Q: What does HSE06@PBE give for the (100) surface of Cs2PdI6 (I4/mmm) (8.9 Å film)?
A: The ionization potential is 6.5 eV.

Q: What does DFT-PBE give for the ZB indium phosphide (110) surface (8.4 Å thick)?
A: The ionization potential is 5.2 eV.
In experiments on it, the ionisation energy is 5.68 eV (single crystal, (110) face, photoelectric threshold).

Task: estimate the DFT-PBEsol result for a thin film exposing the (100) face of AlVLi2O4 (film thickness ~10 Å, plane indexed on the ordered lattice, Co replacing the outermost V atoms).
Answer: ionization potential 3.6 eV

Q: What does vdW-DF-cx give for a 2D form of monoclinic Pt4SSe7 (Pm) (2L) (remark: doubtful)?
A: The ionization potential is 4.9 eV.

Q: What does rev-vdW-DF2 give for a 2D form of monoclinic TiHf3S8 (P2/m) (2L)?
A: The ionization potential is 6.4 eV.

Task: estimate the DFT-PBEsol result for a 2D form of Si2CO2.
Answer: ionization potential 7.1 eV

Task: estimate the DFT-PBE result for the monoclinic BiSb3SeTe5 (010) surface (Cm) (8.5 Å thick).
Answer: ionization potential 4.9 eV

Task: estimate the HSE06+D3(BJ) result for the chalcopyrite cadmium germanium arsenide (110) surface (I-42d) (8.4 Å thick).
Answer: ionization potential 5.3 eV

Q: What does DFT-PBEsol give for the monoclinic GeSi2N4 (010) surface (P2_1/m) (4.4 Å thick)?
A: The ionization potential is 6.0 eV.

Task: estimate the r2SCAN+D3(BJ)-ATM result for the trigonal Ga2AsSb (11-20) surface (P3m1) (8.4 Å thick).
Answer: ionization potential 5.2 eV

Task: estimate the PBE+D3(BJ) result for the (10-11) face of akimotoite (magnesium metasilicate) (8.0 Å thick).
Answer: ionization potential 5.3 eV

Q: What does DFT (LDA) give for the (11-20) surface of In2NP (P3m1) (3.9 Å film)?
A: The ionization potential is 5.6 eV.

Q: What does DFT-PBE give for the monoclinic SrLiSbS3 (001) surface (P2_1/c) (12.1 Å thick)?
A: The ionization potential is 5.0 eV.

Q: What does DFT-PBEsol give for the tetragonal HfCaO2Te (100) surface (I4mm) (7.6 Å thick)?
A: The ionization potential is 3.0 eV.

Task: estimate the DFT-PBE result for the (100) surface of Ge2Si (I-4m2) (4.0 Å film, hydrogen-capped).
Answer: ionization potential 5.0 eV

Task: estimate the DFT-PBE result for the (11-20) surface of Al2NP (P3m1) (6.9 Å film).
Answer: ionization potential 5.3 eV

Task: estimate the DFT-PBE result for the orthorhombic AlGa4As5 (100) surface (Imm2) (8.1 Å thick).
Answer: ionization potential 5.0 eV

Task: estimate the DFT-HSE06 result for a 2D form of trigonal GaInSe2 (P-3m1) (3L) (remark: doubtful).
Answer: ionization potential 5.9 eV

Task: estimate the HSE06@PBE result for the 4H-silicon carbide (10-10) surface (P6_3mc) (hydrogen-terminated film, 8.0 Å thick).
Answer: ionization potential 5.6 eV

Q: What does DFT-r2SCAN give for a thin film exposing the (100) face of hafnium oxide (~7 Å thick)?
A: The ionization potential is 6.1 eV.

Task: estimate the r2SCAN+rVV10 result for a 2D form of 1T-hafnium diselenide (P-3m1) (4L).
Answer: ionization potential 5.8 eV

Task: estimate the RPBE result for the (100) surface of InGaN2 (Pmn21) (10.0 Å film).
Answer: ionization potential 5.2 eV

Task: estimate the HSE06@PBE result for the zinc-blende gallium phosphide (110) surface (F-43m) (5.8 Å thick).
Answer: ionization potential 5.8 eV
When it is measured, the ionisation energy is 5.95 eV ((110) face).

Task: estimate the r2SCAN+D3(BJ) result for a sheet of W2Se3S (Cm) (2 layers) (remark: doubtful).
Answer: ionization potential 5.5 eV